crystal  space group  case  experiment  theory  remark  result
LiPoO2Br(001)  P21/m, No. 11  thickness t = 21.5 Å  -  HISS  -  calculated smallest direct gap 3.217 eV
PbO2(110)  C2/m, No. 12  thickness t = 8.8 Å  -  HISS  -  calculated smallest direct gap 2.036 eV
WSTe  R3m, No. 160  -  -  WC  -  calculated smallest direct gap 1.617 eV
RbKBrI  P4/mmm  -  -  HSE06+D3(BJ)  -  calculated smallest direct gap 5.120 eV
Zn2TaN3(100)  Cmc21, No. 36  thickness t = 4.9 Å  -  HSE06  -  calculated smallest direct gap 3.630 eV
ordered In0.8Al0.2P  I-4m2, No. 119  -  In0.8Al0.2P (P63mc): band gap 1.8 eV (nanostructure, 300 K, broad cathodoluminescence peak assigned to the shell)  HSE06  -  calculated smallest direct gap 1.845 eV
Ga5PAs3Sb(010)  Cm, No. 8  thickness t = 4.0 Å  -  PBEsol  -  calculated smallest direct gap 1.589 eV
KNO2(001)  P21/c, No. 14  thickness t = 13.4 Å  -  HSE06  -  calculated smallest direct gap 4.616 eV
3R-Lu2CCl2  -  -  -  HSE06+D3  -  calculated smallest direct gap 1.912 eV; hole mass (harmonic mean over directions) 0.948 m_e
KScSe2  P-3m1  (11-20) surface, 13.7 Å film  -  r2SCAN  -  calculated smallest direct gap 1.775 eV
SnGe2(100)  C2/m, No. 12  hydrogen-terminated film, 9.0 Å thick  -  r2SCAN+rVV10  -  calculated smallest direct gap 1.068 eV
Ga2STe2  Imm2, No. 44  -  -  HSE06  -  calculated smallest direct gap 2.407 eV
WMoS2Se2  Pmc21, No. 26  two-dimensional (2D) nanosheet, thickness 1 layer  WMoS2Se2 (alloy, P63/mmc): optical gap 1.74 eV (nanostructure, UV-Vis absorbance)  HSE12  -  calculated smallest direct gap 2.233 eV
ScHfTaO6(100)  P42nm, No. 102  thickness t = 9.6 Å  -  MS0  -  calculated smallest direct gap 4.057 eV
SrN(001)  C2/m, No. 12  thickness t = 6.6 Å  -  HISS  doubtful  calculated smallest direct gap 0.490 eV
BaMgS2(001)  Pmmn, No. 59  thickness t = 9.4 Å  -  HSE06  -  calculated smallest direct gap 3.229 eV
Mg2PbS3  -  (11-20) slab, thickness t ≈ 8 Å (ordered-cell indices), Sn substitution at the outermost Pb sites  -  r2SCAN  -  calculated smallest direct gap 2.008 eV
Ga2AlAs3  Cc  -  -  HSE06  -  calculated smallest direct gap 1.718 eV
P2S3  Pmn21  sheet, 4 layers  -  HSE06+D3  -  calculated smallest direct gap 3.476 eV
NbS2F2  P-1, No. 2  two-dimensional (2D) nanosheet, 2 monolayers  -  HISS  -  calculated smallest direct gap 3.351 eV
SnGe2Se2Te(110)  Cmc21, No. 36  thickness t = 17.1 Å  -  HSE06  -  calculated smallest direct gap 1.224 eV
ordered Mg0.5Cd0.5Te(110)  Pmc21, No. 26  thickness t = 11.9 Å  -  r2SCAN  -  calculated smallest direct gap 2.302 eV
CsAgCl2(100)  P4/nmm, No. 129  thickness t = 5.0 Å  -  HSE06  -  calculated smallest direct gap 4.277 eV
ZnTiO3(110)  Cmc21, No. 36  thickness t = 11.8 Å  bulk ZnTiO3 (R-3): band gap 3.1 eV  HSE06  -  calculated smallest direct gap 4.569 eV
InAlTe3  P21/c, No. 14  -  -  r2SCAN+rVV10  -  calculated smallest direct gap 0.984 eV
Cd3Zn2S2Se3(11-20)  R3m, No. 160  thickness t = 8.2 Å  -  HSE06  -  calculated smallest direct gap 2.583 eV
KAuS3  C2/c, No. 15  -  -  HISS  -  calculated smallest direct gap 3.518 eV; hole mass (harmonic mean over directions) 1.439 m_e
Ag2SeO4(001)  Fddd, No. 70  thickness t = 15.7 Å  -  rMS-RPBEl  -  calculated smallest direct gap 1.025 eV
HgZn4Se2Te3  R3m  (11-20) surface, 6.3 Å film  -  AM05  -  calculated smallest direct gap 1.822 eV
AgCd2AlO4(100)  I-42m, No. 121  thickness t = 5.1 Å  -  PBEsol  -  calculated smallest direct gap 0.810 eV
ordered InTe0.5Se0.5  P63mc, No. 186  two-dimensional (2D) nanosheet, 2 monolayers  -  vdW-DF2  -  calculated smallest direct gap 0.386 eV
ordered ZrSe1.5Te0.5  C2/m, No. 12  two-dimensional (2D) nanosheet, 2 monolayers  -  HSE06+D3  -  calculated smallest direct gap 0.638 eV